First-principles data

| crystal | space group | system | functional | remark | calculated band gap Eg [eV] | lab value |
|---|---|---|---|---|---|---|
| ordered Zr0.5Ti0.5Si | #31 | - | MGGAC | - | 0.0 | - |
| K5AuBr4 | #12 | - | DFT-HSE06 | - | 4.0 | - |
| HInSe2 | #160 | - | DSH | - | 2.5 | - |
| InScO2 | R-3m | - | optB86b-vdW | - | 0.0 | - |
| KGaGeSe2S2 | #5 | - | HISS | - | 4.0 | - |
| ordered Ga0.75Al0.25As0.5Sb0.5 | #25 | - | DFT-PBEsol | doubtful: the gap is so narrow that the bands may be crossed or inverted | 0.1 | - |
| Ge2SiC | P-4m2 | at 3 GPa | SOGGA11 | - | 0.0 | - |
| Nb5Ni | #65 | at 20 GPa | optB86b-vdW | - | 0.0 | - |
| SiAs | #107 | - | DFT (LDA) | - | 0.0 | SiAs (C2/m): band gap 1.45 eV (powder, diffuse reflectance) |
| NbAu5 | #65 | - | optB86b-vdW | - | 0.0 | - |
| SnTiSSe3 | #156 | - | HSE06+D3(BJ) | - | 0.5 | - |
| Co4HfZrSi4 | Cmmm | - | r²SCAN+rVV10 | - | 0.0 | - |
| MnMg3Se4 | #111 | - | DFT-HSE06 | - | 3.4 | - |
| ordered Ca0.5Sr0.5S0.5Te0.5 | #160 | - | DD-PBE0 | - | 2.7 | - |
| LiAg3I4 | #121 | +3% biaxial strain in the (001) plane, other dimensions held | DFT-HSE06 | - | 3.0 | - |
| ordered Mg0.25Cd0.5Zn0.25O | #160 | - | PBE0+SOC | - | 2.2 | - |
| MoMn2Al | #225 | -3% biaxial strain in the (001) plane | DFT-PBEsol | - | 0.0 | - |
| cubic KZnF3 | - | at 5 GPa | DFT-PBEsol | - | 3.9 | - |
| β-SeO2 | Pmc21 | - | GW (G0W0@r²SCAN) | - | 5.7 | - |
| ordered Zr0.5Ti0.5PdCuAl | #115 | - | WC | - | 0.0 | - |
| HfSeTe | #156 | +1% biaxial strain in the (0001) plane | r²SCAN+rVV10 | - | 0.2 | - |
| Pt2CuAl | Fm-3m | - | DFT-HSE06 | - | 0.0 | - |
| Cs2AcLaS3O | Pm | - | DFT-HSE06 | - | 3.4 | - |
| WNbC2 | #157 | - | DFT-PBEsol | - | 0.0 | - |
| LuRh3B2 | P6/mmm | - | DFT-HSE06 | - | 0.0 | - |
| ordered SrZr0.5Ti0.5N2 | #99 | on the lattice of Ba2ZrTiN4 | HSE03 | - | 1.8 | - |
| CaCu2P | I-4m2 | - | DFT-HSE06 | - | 0.0 | - |
| Al7P5As2 | R3m | - | DFT-HSE06 | - | 1.9 | - |
| Zr6MoSn | #200 | - | DFT-HSE06 | - | 0.0 | - |
| ordered Cs2Se0.5Te0.5 | #166 | - | DD-r²SCANH | - | 3.5 | - |
| double perovskite Sr2AlTaO6 | - | -1.2% uniaxial strain along [001] | DFT-HSE06 | - | 5.2 | - |
| La2TaNb3Ru4 | C222 | - | HSEsol+SOC | - | 0.0 | - |